| Formula | Symmetry | System | lab value | Functional | Remark | Result |
|---|---|---|---|---|---|---|
| RuLaSi | P4/nmm, no. 129 | - | - | r²SCAN | - | incompressibility 70 GPa |
| Co7Fe | Fm-3m, no. 225 | - | - | r²SCAN | - | incompressibility 206 GPa |
| (120) Al4FeGd surface | P21/m, no. 11 | - | - | r²SCAN | - | work function 4.14 eV |
| FeMn3S6 | R-3, no. 148 | - | - | r²SCAN | - | incompressibility 55 GPa |
| Cr3GeN | P-421m | - | - | PBEsol+DMFT at 600 K with a fixed double counting, paramagnetic | - | DMFT spectral gap in the paramagnetic state 0.0 eV; DMFT mass enhancement 2.83; Sommerfeld constant per formula unit calculated within DMFT 47.6 mJ/(mol K²); largest instantaneous local magnetic moment along one axis from DMFT 2.52 Bohr magnetons; largest screened local moment along one axis from paramagnetic DMFT 1.50 Bohr magnetons |
| TiCu4S4 | I-42m, no. 121 | - | - | AMSET (on r2SCAN's bands) | - | electron mobility μn in the solar cell 111.3 cm² V⁻¹ s⁻¹; μp in the cell 54.8 cm² V⁻¹ s⁻¹ |
| (010) InTeS surface | P21/c, no. 14 | - | - | r2SCAN+rVV10 | - | surface energy per unit area 0.42 J/m2 |
| (21-31) Rh3CaB2 surface | P6/mmm, no. 191 | - | - | r²SCAN | - | surface energy per unit area 1.97 J/m2 |
| BaMnSnS4 | Fdd2 | - | band gap = 1.9 eV (orthorhombic) | HSE06 | - | calculated minimum direct band gap 3.17 eV |
| WSc2O6 | P42/mnm, no. 136 | - | - | r²SCAN | - | incompressibility 201 GPa |
| ZnBaOS | Cmcm, no. 63 | - | optical gap = 3.9 eV (give or take 0.3, at an unstated temperature, by diffuse-reflectance spectroscopy) | HSE06 | - | calculated energy band gap 3.41 eV |
| (10-11) Al3AuTa2 surface | P63/mmc, no. 194 | - | - | r²SCAN | - | surface energy per unit area 2.13 J/m2 |
| GaCoFe2 | F-43m, no. 216 | - | - | PBEsol+DMFT at 600 K with a fixed double counting | - | magnetic-ion PDOS normalized to the total DOS at the poorer DMFT gap edge (0 when the gap is absent or determined by a wide band) 0.00 % |
| MnLaSi | P4/nmm, no. 129 | - | - | PBEsol | - | mass density 6.23 g/cm3; E_compound − E_competing phases 45 meV atom⁻¹; DOS at the Fermi level 0.76 per eV per atom |
| ScPtBi | F-43m | - | - | r²SCAN | - | net spin moment 0.00 μ_B/atom |
| HgBiAs | C2/m | - | - | r2SCAN+rVV10 | - | DOS asymmetry about the Fermi level (excess of states just below over just above) -26.3 %; density of states on the low-DOS side of the Fermi energy 0.14 per eV per atom |
| Tl2S3 | Cmc21 | (021) surface | - | r2SCAN+rVV10 | - | surface energy per unit area 0.32 J/m2 |
| Sr2AlO3F | P4/nmm | - | - | G0W0 with the Bethe-Salpeter equation (from r2SCAN) | - | G0W0-BSE energy of the first direct exciton 6.54 eV; calculated electron–hole binding energy counted in the optical gap E_opt 0.57 eV |
| CoNiSi | Pnma | - | - | the RPA on formation and cohesion (on r2SCAN's orbitals) | from ferromagnetic hcp Co | RPA formation energy -0.323 eV/atom |
| LaCaLiH6 | P3, no. 143 | - | - | r²SCAN | the crystal is unstable | H2 release energy 0.23 eV per molecule |
| Ga2MgSiN4 | Pmn21, no. 31 | - | - | r²SCAN | - | net spin moment 0.00 μ_B/atom |
| Ti6Ba2O13 | C2/m, no. 12 | element: Ti | - | PBEsol+U+V (U and V by linear response) | - | maximum local magnetic moment (PBEsol+U+V) 0.60 Bohr magnetons |
| cubic K2LiAlF6 | Fm-3m | (210) surface | - | r²SCAN | - | surface energy per unit area 0.59 J/m2 |
| Nd2C3N6 | C2/m, no. 12 | - | - | HSE06 | 4f levels left out | calculated minimum direct band gap 3.69 eV |
| BaZnPF | P4/nmm | (101) surface | - | r²SCAN | - | surface energy per unit area 0.62 J/m2 |
| GdLa2O3 | P-3m1, no. 164 | - | - | r²SCAN | - | shear modulus of elasticity 71 GPa; Young modulus 182 GPa |
| K2NiF4-type SnBa2O4 | - | - | - | HSE06 | - | calculated minimum direct band gap 4.72 eV; calculated band gap including spin-orbit coupling 4.37 eV |
| Nb2ZrC3 | Immm, no. 71 | - | - | r²SCAN | - | mass density 7.35 g/cm3; E_compound − E_competing phases 16 meV atom⁻¹; cohesive energy per atom 7.67 eV/atom; DOS at the Fermi level 0.31 per eV per atom |
| (111) Pd2Ti3 surface | P4/mmm, no. 123 | - | - | r²SCAN | - | surface energy per unit area 1.92 J/m2 |
| L21 SnMnCo2 | - | - | - | PBEsol | - | incompressibility 195 GPa |
| CrCo6Ga5 | Cmmm | - | - | r²SCAN | - | maximum local magnetic moment 2.28 Bohr magnetons; magnetisation μ0M 0.00 T; Fermi-level spin polarization magnitude 0.00 %; magnetic energy difference ΔE = E_other − EFM (lowest-energy other order) -9 meV per magnetic atom |
| ReO3-type AlF3 | - | - | - | diffusion Monte Carlo on cohesion (with LDA's fixed nodes, against r2SCAN) | - | DMC correction to the cohesive energy 0.05 eV/atom |